| compound | space group | case | method | remark | result | measured |
|---|---|---|---|---|---|---|
| orthorhombic Pca21 ZrO₂ in which Al atoms clustered next to one another take 12.5% of the metal sites and 3.12% of the O atoms are removed to balance the charge | - | unstrained Zr₂₈Al₄O₆₂ supercell | r²SCAN+rVV10 | not checked against measurements | lattice constant a 5.242 Å; b 5.011 Å; lattice parameter c 5.048 Å | - |
| zinc blende BeO with Zn on 16.7% of the cation sites | - | stress-free, one quasi-random Be40Zn8O48 cell | LDA | not checked against measurements | lattice constant a 3.884 Å | - |
| zinc blende GaN co-doped with 8.33% Ca and 4.17% Nb on the cation sites | - | 0 GPa, Ga₄₂Ca₄Nb₂N₄₈ quasirandom supercell, single configuration | r²SCAN+rVV10 | not checked against measurements | lattice constant a 4.566 Å | - |
| Ni3Sn4 | C2/m | - | r²SCAN | - | a 12.1811 Å; lattice constant b 4.0581 Å; c 5.203 Å | a = 12.214, b = 4.06, c = 5.219 Å (diffraction, on the paper's own axes) |
| GaN with dual cation substitution by Mg (16.7%) and Si (16.7%) in the layered-hexagonal (h-BN-type) phase, layers held planar | - | +2% biaxial strain relative to the wurtzite phase's (0001) plane, one Ga₃₂Mg₈Si₈N₄₈ SQS cell | LDA | not checked against measurements | lattice constant a 3.206 Å; lattice parameter c 4.677 Å | - |
| B1-phase AlN with Be occupying 16.7% and Sn occupying 16.7% of cation sites | - | 0 GPa, Al₃₂Be₈Sn₈N₄₈ quasirandom supercell, single configuration | r²SCAN+rVV10 | not checked against measurements | lattice constant a 4.142 Å | - |
| layered hexagonal (held flat) AlN with Mg on 16.7% of the cation sites and Zr on 16.7% of the cation sites | - | clamped to the wurtzite phase's (0001) plane at -3% biaxial strain, one quasi-random Al32Mg8Zr8N48 cell | GGA-PBEsol | not checked against measurements | lattice constant a 3.153 Å; lattice parameter c 4.697 Å | - |
| Pca2₁ Hf₀.₂₅Zr₀.₇₅O₂ with 12.5% Sc on cation sites, compensated by vacancies on 3.12% of O sites | - | 0 GPa, Zr₂₁Hf₇Sc₄O₆₂ quasirandom supercell, single configuration | LDA | not checked against measurements | lattice constant a 5.147 Å; b 5.015 Å; lattice parameter c 5.040 Å | - |
| GaN with dual cation substitution by Mg (8.33%) and Ge (8.33%) in the layered-hexagonal (h-BN-type) phase, layers held planar | - | 0 GPa, Ga₄₀Mg₄Ge₄N₄₈ quasirandom supercell, single configuration | r²SCAN | not checked against measurements | lattice constant a 3.322 Å; lattice parameter c 4.670 Å | - |
| Hf₀.₅Zr₀.₅O₂ in the polar orthorhombic (Pca2₁) phase with anion-site C (3.12%) and compensating vacancies on 3.12% of the O sites | - | 0 GPa, Hf₁₆Zr₁₆C₂O₆₀ quasirandom supercell, single configuration | GGA-PBEsol | not checked against measurements | lattice constant a 5.215 Å; b 5.059 Å; lattice parameter c 5.078 Å | - |
| layered hexagonal (held flat) ZnO with In on 8.33% of the cation sites and compensating vacancies on 4.17% of the cation sites | - | stress-free, one quasi-random Zn42In4O48 cell | r²SCAN+rVV10 | not checked against measurements | lattice constant a 3.437 Å; lattice parameter c 4.479 Å | - |
| Ruddlesden-Popper Sr5Sn4O13 | - | stress-free, space group Cmc21, the ideal Ruddlesden-Popper cell's axes a ≤ b | GGA-PBEsol | - | a 4.054 Å; lattice constant b 4.054 Å; c 36.758 Å; V/Z 302.05 Å³ | - |
| superlattice of alternating (100) layers of anatase TiO₂ and SnO₂ | - | 2 and 1 cation planes in turn, stress-free, space group Imma, the ideal anatase cell's axes | r²SCAN+rVV10 | not checked against measurements | a 3.813 Å; lattice constant b 3.873 Å; c 9.828 Å; V/Z 36.29 Å³ | - |
| zinc blende AlN with Ga on 8.33% of the cation sites and La on 8.33% of the cation sites | - | stress-free, one quasi-random Al40Ga4La4N48 cell | r²SCAN | not checked against measurements | lattice constant a 4.480 Å | - |
| perovskite phase of LaLuO₃ | - | epitaxial (111) film, -2% in-plane biaxial strain, P21/c symmetry, axes a_pc ≤ b_pc ≤ c_pc | r²SCAN+rVV10 | not checked against measurements | a 4.093 Å; lattice constant b 4.142 Å; c 4.142 Å; V/Z 70.13 Å³; mean interoctahedral B–X–B bond angle 143.1 deg; max. cell-angle deviation from 90° 2.1 deg | - |
| B1-phase AlN with Be occupying 12.5% and Hf occupying 12.5% of cation sites | - | 0 GPa, Al₃₆Be₆Hf₆N₄₈ quasirandom supercell, single configuration | LDA | not checked against measurements | lattice constant a 4.091 Å | - |
| Al₀.₇₅Sc₀.₂₅N with dual cation substitution by Ca (4.17%) and Si (4.17%) in the layered-hexagonal (h-BN-type) phase, layers held planar | - | 0 GPa, Al₃₂Sc₁₂Si₂Ca₂N₄₈ quasirandom supercell, single configuration | GGA-PBEsol | not checked against measurements | lattice constant a 3.426 Å; lattice parameter c 4.256 Å | - |
| zinc blende ZnO with Na on 16.7% of the cation sites and In on 16.7% of the cation sites | - | stress-free, one quasi-random Zn32Na8In8O48 cell | GGA-PBEsol | not checked against measurements | lattice constant a 4.691 Å | - |
| V | Im3̄m | - | RPBE | - | a 3.020 Å | a = 3.04 Å (bcc) |
| Ruddlesden-Popper Sr₄Ti₃O₁₀ with 2 La_Sr + 2 Na_Sr in a supercell of 2 formula units | - | lowest arrangement found, stress-free, space group Pc, the ideal Ruddlesden-Popper cell's axes a ≤ b | r²SCAN+rVV10 | not checked against measurements; the Ruddlesden-Popper cell can't hold tilts that may lower it; its symmetry isn't settled | a 3.856 Å; lattice constant b 3.856 Å; c 28.210 Å; V/Z 209.77 Å³; mean interoctahedral B–X–B bond angle 165.8 deg; max. cell-angle deviation from 90° 0.1 deg | - |
| NbP | I4₁md | structure type: NbAs | r²SCAN | - | a 3.340 Å; c 11.449 Å | a = 3.325, c = 11.38 Å (NbP type, room-temperature phase) |
| AlN with dual cation substitution by Ca (8.33%) and Hf (8.33%) in the layered-hexagonal (h-BN-type) phase, layers held planar | - | +3% biaxial strain relative to the wurtzite phase's (0001) plane, one Al₄₀Ca₄Hf₄N₄₈ SQS cell | r²SCAN+rVV10 | not checked against measurements | lattice constant a 3.299 Å; lattice parameter c 4.391 Å | - |
| zinc blende GaN co-doped with 16.7% Li and 16.7% Nb on the cation sites | - | 0 GPa, Ga₃₂Li₈Nb₈N₄₈ quasirandom supercell, single configuration | r²SCAN | not checked against measurements | lattice constant a 4.569 Å | - |
| perovskite SrZrO3 with 2 La for Sr and 1 Sr vacancy in 8 formula units | - | lowest arrangement found, stress-free, space group Pm, pseudocubic axes a ≤ b ≤ c | LDA | not checked against measurements | a 4.037 Å; lattice constant b 4.038 Å; c 4.068 Å; V/Z 66.31 Å³; mean interoctahedral B–X–B bond angle 154.1 deg; max. cell-angle deviation from 90° 0.6 deg | - |
| Al₀.₆₇Sc₀.₃₃N:Hf,C (rock salt, Hf cation fraction 2.08%, C anion fraction 2.08%) | - | 0 GPa, Al₃₁Sc₁₆HfCN₄₇ quasirandom supercell, single configuration | GGA-PBEsol | not checked against measurements | lattice constant a 4.228 Å | - |
| cerium-doped rocksalt ZnO, dopant site fraction 4.17%, compensating cation-vacancy site fraction 4.17% | - | 0 GPa, Zn₄₄Ce₂O₄₈ quasirandom supercell, single configuration | r²SCAN | not checked against measurements | lattice constant a 4.296 Å | - |
| GaP | P63mc | wurtzite structure | RPBE | - | a 3.917 Å; c 6.450 Å | - |
| perovskite phase of GdScO₃ | - | epitaxial (111) film, 0% in-plane biaxial strain, P21/c symmetry, axes a_pc ≤ b_pc ≤ c_pc | GGA-PBEsol | not checked against measurements; functionals give different space groups | a 3.907 Å; lattice constant b 3.975 Å; c 3.975 Å; V/Z 61.72 Å³; mean interoctahedral B–X–B bond angle 141.2 deg; max. cell-angle deviation from 90° 1.0 deg | - |
| ZnO with dual cation substitution by Li (4.17%) and Sc (4.17%) in the layered-hexagonal (h-BN-type) phase, layers held planar | - | 0 GPa, Zn₄₄Li₂Sc₂O₄₈ quasirandom supercell, single configuration | GGA-PBEsol | not checked against measurements | lattice constant a 3.416 Å; lattice parameter c 4.479 Å | - |
| B1-phase GaN with Mg occupying 25% and W occupying 8.33% of cation sites | - | 0 GPa, Ga₃₂Mg₁₂W₄N₄₈ quasirandom supercell, single configuration | r²SCAN+rVV10 | not checked against measurements | lattice constant a 4.262 Å | - |
| zinc blende Al₀.₆₇Sc₀.₃₃N co-doped with 2.08% Mg and 2.08% Si on the cation sites | - | 0 GPa, Al₃₀Sc₁₆SiMgN₄₈ quasirandom supercell, single configuration | LDA | not checked against measurements | lattice constant a 4.497 Å | - |
| layered hexagonal ZnO, held flat, with Si substituted on 4.17% of cation sites and 4.17% of cation sites left vacant for charge compensation | - | 0 GPa, Zn₄₄Si₂O₄₈ quasirandom supercell, single configuration | r²SCAN+rVV10 | not checked against measurements | lattice constant a 3.395 Å; lattice parameter c 4.430 Å | - |